DFT results

1. PtPdAg₄ (Pmmm, no. 47): hybrid DFT (HSE06) average volume per atom 17 Å3/atom
2. EuMg₂Au (Cmcm, no. 63): hybrid DFT (HSE06) average volume per atom 26 Å3/atom
3. NaMg₂InSe₄ (I-42m, no. 121): DD-PBE0 calculated energy gap 3.4 eV
4. Al₄CS₂O₂ (Cmc2₁, no. 36): DFT (r2SCAN) conduction-band effective mass 0.35 m₀
5. Pd6Ag3AuSn2 (Cm): AM05 N(E) within ~0.4 eV of E_F 0.312 states/eV per atom
6. MoCu₃ (Pm-3m, no. 221): PET-OMat-S (machine-learned potential) (remark: not the ground state) average volume per atom 13 Å3/atom
7. Au3In2GaO6 (C2/m): DFT-PBEsol E_f -1.1 eV per atom
8. CsKTlTaSe₄ (I222, no. 23): hybrid DFT (HSE06) mean bond length at the Cs site for 4-fold coordination 3.645 Å
9. SrCuZnGa₂ (I-4m2, no. 119), same cell size and shape as SrAuZnGa₂: r²SCAN+SOC calculated energy gap 0.0 eV
10. SrMgC₂O₆ (R-3, no. 148), (0001) biaxial strain, ε = +1%: DFT (r2SCAN) unit cell dimension a 4.962 Å, unit-cell parameter c 16.26 Å, mass per unit volume 3.333 g/cm³, mean nearest-neighbour distance 1.494 Å, distance from strontium to the closest atom in its first coordination shell 2.571 Å, distance from Sr to its farthest first-shell neighbor 2.571 Å
11. Cu₂HgTiSe₂Te₂ (Fmm2, no. 42): DFT-PBEsol N(E) within ~0.2 eV of E_F 0.103 states/eV per atom, modulus of rigidity (Hill average) 10.29 GPa, isotropic Young's modulus in the Voigt–Reuss–Hill (VRH) scheme 29.22 GPa, Poisson's ratio (Voigt–Reuss–Hill average) 0.420, polycrystalline longitudinal sound velocity 3.384 km s⁻¹, transverse elastic wave velocity in the polycrystal 1.260 km s⁻¹
12. OsRuFe₂P₈ (C2/m, no. 12), ε_[001] = +1%, uniaxial: DFT (r2SCAN) calculated energy gap 0.6 eV
13. NaAg3TiSe4 (P-43m): DFT-PBEsol bulk modulus B 36 GPa
14. Ta₂S₅ (C2/m, no. 12): DFT (r2SCAN) average volume per atom 30 Å3/atom
15. ScGe₂NbO₈ (I-4m2, no. 119): DD-RSH-CAM calculated energy gap 6.0 eV
16. La2InFeO6 (R-3): r²SCAN+rVV10 (remark: not the ground state) average volume per atom 13 Å3/atom
17. In₅Al₂GaN₈ (Cm, no. 8): hybrid DFT (HSE06) (remark: doubtful: it includes the strain energy of another functional's geometry) ΔH_mix relative to In₅Al₃N₈ (Cm) and In₅Ga₃N₈ (Cm) 0.640 meV/atom
18. Cd₄SSe₃ (Pm, no. 6), (001) biaxial strain, ε = +1.6%: DFT (LDA) total energy per atom referenced to zero strain 3.024 meV/atom, mean in-plane stress (negative in compression) 1.248 GPa
19. Y₂C₃N₆ (C2/m, no. 12): hybrid DFT (HSE06) E_f -0.8 eV per atom
20. MgPbSe2 (P-3m1): vdW-DF-cx E_f -0.9 eV per atom
21. YPd (Cmcm), +2.4% uniaxial strain along [010]: DFT-PBEsol (remark: doubtful) total energy per atom referenced to zero strain 3.528 meV/atom
22. LiAg₂In₃O₆ (C2/m, no. 12): AM05 calculated minimum vertical band gap 0.816 eV
23. HgS (mercuric sulfide) (Pmmn, no. 59): Stillinger-Weber (force field) average volume per atom 29 Å3/atom [experiment: HgS (F-43m): volume = 25.05 Å³/atom (diffraction)]
24. W₄MoN₅ (P-6m2, no. 187): WC average volume per atom 10 Å3/atom
25. PbMg₃TeSSe₂ (Cm, no. 8): DFT (r2SCAN) static dielectric constant ε_0 9
26. HfNi₄ (I4/m, no. 87), same cell size and shape as TaNi₄: DFT (LDA) N(E) within ~0.2 eV of E_F 1.016 states/eV per atom
27. CuAuAgIn (I-4m2, no. 119): AM05 E_f -0.1 eV per atom
28. LuSeF (Cmcm): PET-MAD-S 1.6 (machine-learned potential) E_f -3.1 eV per atom
29. K₂BeGeTe₄ (I-4, no. 82): DD-r²SCANH calculated energy gap 1.9 eV
30. Ag₄C₂S₅O (P1, no. 1): hybrid DFT (HSE06) (remark: doubtful: it includes the strain energy of another functional's geometry) E_f -0.1 eV per atom
31. Cu₅Si (pentacopper silicide) (P-62m, no. 189): DFT (r2SCAN) lowest Γ-point phonon frequency excluding acoustic modes (imaginary reported as negative) 121.3 cm^-1
32. K2NaLuF6 (I4/m): DFT (r2SCAN) average volume per atom 16 Å3/atom